Li3Mn3Sn2 in C2/m; r²SCAN; mean atomic volume 17.0 Å³/atom
TbZnSn in P6₃/mmc; r²SCAN; mean atomic volume 23.1 Å³/atom
Lu₂W₂O₉ in Cmce; r2SCANh; mean atomic volume 17.2 Å³/atom
LuIr3B in Pm-3m; SCAN; mean atomic volume 14.2 Å³/atom
Mg3GeSb4(BF4)4F18 in P1; r2SCAN+rVV10; mean atomic volume 12.8 Å³/atom
CoTe (cobalt(II) telluride) in P6₃/mmc; r²SCAN; mean atomic volume 18.7 Å³/atom
TaBO₄ (tantalum borate) in I4₁/amd; r²SCAN; mean atomic volume 8.8 Å³/atom; vs experiment: volume = 8.82 Å³/atom (diffraction)
BaEuF₄ in P2₁/m; r²SCAN; mean atomic volume 16.2 Å³/atom
Hf4CN2 in C2/m; r²SCAN; mean atomic volume 13.6 Å³/atom
K₂HgCl₄ in Pbam; r2SCAN+rVV10; mean atomic volume 28.2 Å³/atom; vs experiment: K2HgCl4 (Pnma): volume = 30.60 Å³/atom (diffraction)
CuTe₂ (copper ditelluride) in P3̄m1; r2SCAN+D4; mean atomic volume 23.3 Å³/atom
Ta₂Si₄O₁₃ in P321; r²SCAN; mean atomic volume 16.3 Å³/atom